First-principles data

With PBEsol, we obtain for orthorhombic Ti2RhAl5 in Cmmm a Debye temperature from elastic constants of 554.9 K.
Calculations on Cu6ZnAl in P-6m2 with r²SCAN yield a ρ(300 K) of 4.0 micro-ohm cm.
Calculations on rhombohedral SrBaNBr in R-3m with r²SCAN yield a reciprocal of the direction-averaged inverse hole effective mass of 3.251 m₀.
With PBEsol, we obtain for Zr2CuPdAl2 in C2/m a volume of 16.3 Å³ per atom.
With r2SCAN+rVV10, we obtain for HfZr2Ru3 in P4/mmm (-4.5% uniaxial strain along [001]) a density of states within about 0.2 eV of the Fermi energy of 0.279 states/eV per atom.
With HSE06, we obtain for CuCNS in P63mc (+1.8% shear strain between [0001] and [1-100]) a calculated E_gap of 3.23 eV. When unstrained CuCNS (P63mc) is measured, the band gap is 3.6 eV.
Calculations on tetragonal Al3PSb2 in I-4m2 (+1% (110) biaxial strain) with r2SCANh yield a calculated direct gap Eg,dir of 1.574 eV.
With r²SCAN, we obtain for monoclinic ScSbV2O8 in P2 a calculated E_gap of 2.73 eV.
Calculations on TaW2MoP4 in C2 with PBEsol yield a bulk modulus B of 242 GPa.
Calculations on tetragonal CdSe in P4_2/mnm (+1.2% shear deformation between [110] and [001]) with r²SCAN yield a calculated direct gap Eg,dir of 1.198 eV. As measured, unstrained CdSe (hexagonal, P63mc) has a band gap of 1.74 eV.
Calculations on Ni2Cu2Al in I4/mmm with PBEsol yield a ρ of 8.018 g cm⁻³, a mean NN distance of 2.432 Å, a cell parameter a of 2.800 Å, a unit-cell edge length c of 14.34 Å and a mean distance between the nickel site and the 8 closest atoms of 2.448 Å.
With LDA+U, we obtain for tetragonal BaSr5Mg2Ag4 in I4/mmm a calculated E_gap of 0.00 eV.